Simulation summary

DFT-r2SCAN predicts that Hg4In2O7 [P6_3/mmc] has a theoretical bandgap energy of 0.00 eV. DFT-r2SCAN predicts that LiTaO2 [P6_3/mmc] has a volume of 9.5 Å3/atom. DFT-r2SCAN predicts that Cd2Si2AsP3 [C2] has a volume of 21.8 Å3/atom. DFT-HSE06 predicts that CdGeO3 ilmenite [R-3] has a theoretical minimum direct band gap of 3.54 eV, a bandgap calculated with spin–orbit coupling (SOC) of 3.37 eV, a ρ of 6.85 g/cm³ and an E_compound − E_competing phases of 24 meV/atom. As measured, CdGeO3 (diopside type, C2/c) has a density of 5.7 g/cm³ (direct density measurement). ensemble Monte Carlo (on r²SCAN's valleys corrected by HSE06, with an input set by hand) gives BaCa2P2 [P-3m1] (bands: hse06, direction: fastest, kelvin: 600, field: 100, length: 50, screening: 0) (remark: with an input chosen by hand) a maximum electron drift velocity (T = 600 K) of 0.226 10⁷ cm/s, a field required for 90% of maximum electron velocity at 600 K of 17 kV/cm, a drop in electron drift velocity from its peak to its value at twice the peak field at 600 K of 5 %, an electron drift velocity vd (E = 100 kV/cm, T = 600 K) of 0.21 10⁷ cm/s, an average electron energy at 100 kV/cm and 600 K of 0.507 eV and a transient electron drift velocity averaged over the initial 50 nm at 100 kV/cm and 600 K of 0.53 10⁷ cm/s. r²SCAN+rVV10 predicts that Li2MgGeTe4 [I-4] has an incompressibility of 28 GPa. the bands' velocities (r²SCAN, with PBEsol's spin-orbit correction) gives Hf2PdSb3 [P-4m2] an unscreened plasma frequency (r2SCAN, spin-orbit corrected where applicable) of 3.83 eV. r²SCAN+U gives the (211) surface of CaCu2O4 [I41/a] (remark: may be polar) a surface energy γ of 1.40 J/m². DFT-r2SCAN gives a (150)-oriented MgHf2N3 surface [Immm] a surface energy γ of 1.86 J/m². DFT-r2SCAN predicts that Rb2Zn2O3 [P21/c] has a theoretical minimum direct band gap of 1.96 eV. r²SCAN+rVV10 predicts that AgCd2AlS4 [I-42m] has a volume of 22.9 Å3/atom. optB86b-vdW gives LiSrSb [Pnma] a volume of 26.9 Å3/atom. Experimentally, it has a volume of 27.29 Å³/atom (diffraction). DFT-r2SCAN predicts that a (100)-oriented Sr9Cu2Zn4O14 surface [C2/m] has a surface energy γ of 0.69 J/m². DFT-HSE06 gives GaGeO3 [P-31m] (temperature: 300) a BTE-predicted c-direction phonon thermal conductivity κph at 300 K in HSE06 of 23.72 W/m-K. HSE06 with independent particles gives InSeBr [P2_1/c] a HSE06 high-frequency dielectric constant in the independent-particle approximation of 5.39 and an α at 248 nm based on the HSE06 electronic structure of 54.02 per μm. r²SCAN+rVV10 predicts that Ti4CoSb2 [I4/mcm] has a volume of 18.2 Å3/atom. DFT-r2SCAN gives ScIrSi2 [Pnma] a total magnetic moment per atom of 0.00 μB/atom. DFT-r2SCAN predicts that a (010)-oriented Zr2CuGe4 surface [Cmcm] has a surface energy γ of 1.35 J/m². r²SCAN+rVV10 gives a (001)-oriented ordered In0.5Ga0.5Bi surface [P-4m2] a surface energy γ of 0.31 J/m². DFT-r2SCAN gives Pd5InAl2 [I4/mmm] a formation enthalpy of -0.76 eV atom⁻¹. DFT-r2SCAN predicts that InGa2Te3 [C2/m] has a ρ of 5.17 g/cm³, an E_compound − E_competing phases of 18 meV/atom and a cohesive energy of the solid of 2.92 eV atom⁻¹. DFT-r2SCAN predicts that SrO3 [Aea2] has a ρ of 3.95 g/cm³, an E_compound − E_competing phases of 71 meV/atom and a cohesive energy of the solid of 4.09 eV atom⁻¹. Boltzmann equation in r²SCAN+U gives Sr3FeTiO7 [Aea2] (temperature: 300) a mean phonon Γ/ω at 300 K (r2SCAN+U BTE) of 3.04 % and a coherence fraction κC/κL at 300 K (r2SCAN+U, BTE) of 19.32 %. DFT-r2SCAN predicts that Zr4CuAs [I422] has a total magnetic moment per atom of 0.00 μB/atom.